Simulation summary

Nb (Im-3m) by MACE-MPA-0 (machine-learned potential) => V/N 18 Å³ per atom; vs observed: volume 17.98 Å³/atom (diffraction)
In₂AlAs₂Sb (Imm2), Pb(In) defect (next to 4 As), 1 in 10 by PBEsol (remark: doubtful) => lattice parameter c 18.42 Å
MgZnGeO₄ (Imma) by rigid-ion Morse (force field) => incompressibility 177 GPa
InAlO₃ (indium aluminum oxide) (P1) by PBE => a 3.131 Å, b 6.267 Å, lattice parameter c 6.470 Å
Al2NAs (P3m1) by SCAN => density of states within about 0.4 eV of the Fermi energy 0.075 states/eV per atom
Y₂CdP₂Br₂ (R3m) by SevenNet-0 (machine-learned potential) => formation energy -1.2 eV/atom
barium monosilicide (Cmcm) by LDA => density of states within about 0.2 eV of the Fermi energy 0.358 states/eV per atom
LiAg₂Cd intermetallic (Fm3̄m) by PBE => density of states within about 0.2 eV of the Fermi energy 0.299 states/eV per atom, mean Fermi velocity ⟨vF⟩ 11.87 10⁵ m/s
silicon(IV) oxide (Cc), (010)-oriented surface, 8.8 Å film by LDA => ionisation energy 6.9 eV; vs observed: SiO2 (amorphous): ionisation energy 9.4 eV
PbCdSSe (R3m), (11-20) surface, 6.3 Å film by PBE0@PBE => computed direct gap Eg,dir 3.143 eV
B₃PSb₂ (P3m1), under +1% of biaxial strain in the (0001) plane ({111} on the underlying cubic axes) by PBEsol => a 3.580 Å, lattice parameter c 8.676 Å
KFe₂As₂ (potassium iron arsenide) (I4/mmm), (101)-oriented surface, 3.6 Å film by PBEsol => work function Φ 4.0 eV
ZnCdSe₂ (zinc cadmium selenide) (P4̄m2) by LDA => incompressibility 31 GPa
InAlB₂Sb₄ (Cm), (010)-oriented surface, 4.0 Å film by PBE+D3(BJ) => EA 4.0 eV
AuBe intermetallic (P2₁3) by PBEsol (remark: doubtful) => density of states within about 0.4 eV of the Fermi energy 0.208 states/eV per atom
SiGe₃N₄O₂ (P1), V(O)× defect (next to 2 Ge), 30-atom cell, from the pure elements by SevenNet-0+D3(BJ) (machine-learned potential) => defect formation energy 3.8 eV